First-principles data

[LDA (VWN)] S3 Se1 Ta8 [I4mm]: density of states within about 0.4 eV of the Fermi energy = 0.549 states/eV per atom
[v2-sregTM] Br6 Mg1 Sb1 Tl1 [P312], P = 1 GPa: harmonic mean of the directional hole effective masses = 1.870 m_e
[HSE06] Pb1 Se1 Sn1 Te1 [Pmmm], P = 2 GPa: calculated energy gap = 0.00 eV
[SevenNet-0 (machine-learned potential)] Al1 Cd1 In1 Se4 [I-4]: B0 = 24 GPa
[PBEsol] Co3Ni [P63/mmc], -0.8% uniaxial strain along [1-100]: mean strain normal to the load axis = 0.224 %
[r2SCAN] NiAs-type niobium monosulfide: lattice constant a = 3.295 Å, lattice constant c = 6.625 Å, density = 6.661 g/cc, ⟨dNN⟩ = 2.522 Å; vs expt.: a = 3.32, c = 6.46 Å (NiAs type, with excess S, X-ray powder diffraction)
[PBEsol] CoGe [P63/mmc], started as wurtzite: volume = 15.8 Å³ per atom
[DSH] N9 P1 [R-3]: calculated energy gap = 6.37 eV
[r2SCAN] In3 Pt1 Zr4 [P4/mmm]: elastic tensor component C33 = 160.4 GPa, elastic tensor component C44 = 75.64 GPa, Poisson's ratio (Hill) = 0.294, polycrystalline longitudinal sound velocity = 4.472 km s⁻¹, polycrystalline shear wave velocity = 2.414 km s⁻¹, elastic-constant Debye temperature TD = 290.6 K
[rev-vdW-DF2] C2 Pb1 Si1 [R3m], with the lattice vectors of GeSiC2: density of states within about 0.2 eV of the Fermi energy = 0.333 states/eV per atom
[r²SCAN+D3(BJ)] Re3 S4 Ta1 Te4 [Pm]: volume = 21.8 Å³ per atom
[PET-OMAD-S (machine-learned potential)] Co1 Hf3 S1 Se1 Ti3 [P-6], (0001) in-plane biaxial strain of +0.8%: energy relative to the unstrained structure = 1.164 meV atom⁻¹, mean in-plane stress (negative in compression) = 1.520 GPa
[PBEsol+DMFT] manganese ditelluride (MnTe2) [R-3m], (0001) in-plane biaxial strain of -1.6%: calculated energy gap = 0.00 eV
[r2SCAN] Ag1 Pd3 Sc2 [P4mm], (001) in-plane biaxial strain of +2%: lattice constant a = 3.485 Å, lattice constant c = 8.715 Å, density = 8.112 g/cc, ⟨dNN⟩ = 2.807 Å, shortest Pd–X distance (X in the first shell) = 2.761 Å, longest Pd–X distance (X = first-shell neighbor) = 3.485 Å
[r2SCAN] Cr2 N5 Nb2 V1 [P-1], P-1 ordered phase: net spin moment = 0.70 Bohr magnetons per atom
[PET-OMat-S (machine-learned potential)] Co1 Nb3 Ni2 Si3 [P3m1], (0001) in-plane biaxial strain of +1%: volume = 15.4 Å³ per atom
[HSE06+BSE] C2 Lu2 N4 O1 [C2/c], with the lattice vectors of La2C2N4O (remark: doubtful): binding energy of the lowest Q = 0 exciton = 0.584 eV, lowest optically allowed excitonic transition energy = 3.987 eV, refractive index at 589 nm including excitonic effects = 2.205
[MACE-MPA-0+D3(BJ) (machine-learned potential)] C14H10Br2 [P2_1/c] (remark: doubtful: it relaxed to a cell whose proportions differ from the given one's by over 8%): volume = 11.6 Å³ per atom; vs expt.: volume = 11.83 Å³/atom (293 K, diffraction)
[r²SCAN+D3(BJ)] Al2 N1 P1 [Pmma]: ⟨dNN⟩ = 1.963 Å, length of lattice vector b = 3.521 Å, lattice constant c = 6.493 Å, average Al-site bond length (first coordination sphere) = 1.908 Å
[mBJ] Al1 Ga7 N8 [Cm], P = 8 GPa: calculated direct band gap = 3.530 eV
[AM05] Ga1 Rh2 Sn1 Y1 [P4/nmm]: density of states within about 0.2 eV of the Fermi energy = 0.706 states/eV per atom
[r2SCAN] Co2 Ge1 Si1 [Cm], +0.8% axial strain in the [001] direction: lattice constant a = 11.15 Å, length of lattice vector b = 3.673 Å, lattice constant c = 4.869 Å, density = 7.413 g/cc, ⟨dNN⟩ = 2.339 Å, shortest Si–X distance (X in the first shell) = 2.316 Å
[HSE12s] silver dicyanamide (AgC2N3) [Pnma], (100) in-plane biaxial strain of -2.4%: calculated energy gap = 4.85 eV
[SevenNet-0 (machine-learned potential)] Co5 Ir1 Sc6 [Cmmm], uniaxial strain ∥ [001]: +4.5%, transverse dimensions constant: energy relative to the unstrained structure = 16.70 meV atom⁻¹, uniaxial stress σ (positive in tension) = 7.364 GPa
[LDA] PbZnTe2 [R3m], +2% biaxial strain in the (0001) plane: volume = 33.2 Å³ per atom
[r2SCAN] potassium thiogallate (KGaS2) [C2]: harmonic mean of the directional hole effective masses = 1.920 m_e
[PBEsol] mu-Mo6Co7, +0.8% axial strain in the [0001] direction: density of states within about 0.4 eV of the Fermi energy = 1.194 states/eV per atom, degree of spin polarisation around EF = -4.99 %, highest spin moment of any atom = 0.964 Bohr magnetons, energy relative to the unstrained structure = 1.064 meV atom⁻¹, uniaxial stress σ (positive in tension) = 3.593 GPa
[PBEsol] Ag1 Au1 Pt3 [Cm], Cm ordered phase: heat of formation = 0.00 eV atom⁻¹
[PBEsol+U] Ga2 S2 Se1 Te1 Zn1 [P1]: calculated direct band gap = 1.547 eV
[r2SCAN] spinel nickel germanate, +1.5% axial strain in the [110] direction: calculated energy gap = 2.08 eV
[LDA] FePd3Pt5 [Imm2], spins ferromagnetic: calculated energy gap = 0.00 eV
[r2SCAN] Mg3 Se2 Sn1 Te2 [R3m]: heat of formation = -0.95 eV atom⁻¹